Simulation summary

With PBE+D3(BJ)-ATM, we obtain for zinc-blende GaN (F-43m) (-1.2% biaxial strain in the (001) plane) (remark: without LO-TO splitting) a highest phonon wavenumber at q = 0 (without LO–TO splitting) of 545 cm-1. As measured, unstrained GaN (F-43m) has a highest zone-centre phonon of 552 cm⁻¹. With PBEsol, we obtain for MoC (F-43m) (on the lattice of TaC) (remark: without LO-TO splitting) a highest phonon wavenumber at q = 0 (without LO–TO splitting) of 481 cm-1. With PBEsol, we obtain for MgS (P63mc) (-2% biaxial strain in the (0001) plane) (remark: without LO-TO splitting) a highest phonon wavenumber at q = 0 (without LO–TO splitting) of 428 cm-1. Experiment gives unstrained MgS (Fm-3m) a highest zone-centre phonon of 240 cm⁻¹ (infrared spectroscopy). Calculations on HfW2N3 (P-3m1) with PET-MAD-S 1.6 (machine-learned potential) (remark: without LO-TO splitting) yield a highest phonon wavenumber at q = 0 (without LO–TO splitting) of 550 cm-1. Calculations on BAl$_{3}$P$_{2}$As$_{2}$ (P3m1) with PET-OMAD-S (machine-learned potential) (remark: without LO-TO splitting) yield a highest phonon wavenumber at q = 0 (without LO–TO splitting) of 678 cm-1. With PBEsol, we obtain for Ga$_{2}$AlPAs$_{2}$ (I-4m2) ((100) biaxial strain, ε$_{∥}$ = -3.6%, ε$_{⊥}$ = 0) (remark: without LO-TO splitting) a highest phonon wavenumber at q = 0 (without LO–TO splitting) of 415 cm-1. Calculations on 8H-ZnS with PBEsol (remark: without LO-TO splitting) yield a highest phonon wavenumber at q = 0 (without LO–TO splitting) of 339 cm-1. When ZnS (F-43m) is measured, the highest zone-centre phonon is 277 cm⁻¹ (Raman scattering at room temperature). Calculations on As$_{2}$OSe$_{2}$ (P4/nmm) with MACE-MPA-0+D3(BJ) (machine-learned potential) (remark: without LO-TO splitting) yield a highest phonon wavenumber at q = 0 (without LO–TO splitting) of 419 cm-1. With r2SCAN+D3(BJ), we obtain for rh-In$_{2}$O$_{3}$ (under +4.5% shear between [1-100] and [0001]) (remark: without LO-TO splitting) a highest phonon wavenumber at q = 0 (without LO–TO splitting) of 626 cm-1. In the lab, unstrained In2O3 (R-3c) shows a highest zone-centre phonon of 590.3 cm⁻¹ (powder, room-temperature Raman scattering). Calculations on LiAsO$_{2}$ (R-3m) with PBE (remark: without LO-TO splitting) yield a highest phonon wavenumber at q = 0 (without LO–TO splitting) of 457 cm-1. Calculations on SnGeSi2O8 (P3m1) with MACE-MPA-0 (machine-learned potential) (remark: without LO-TO splitting) yield a highest phonon wavenumber at q = 0 (without LO–TO splitting) of 1121 cm-1. With PBEsol, we obtain for HfSiC$_{2}$ (P6$_{3}$mc) (remark: without LO-TO splitting) a highest phonon wavenumber at q = 0 (without LO–TO splitting) of 835 cm-1.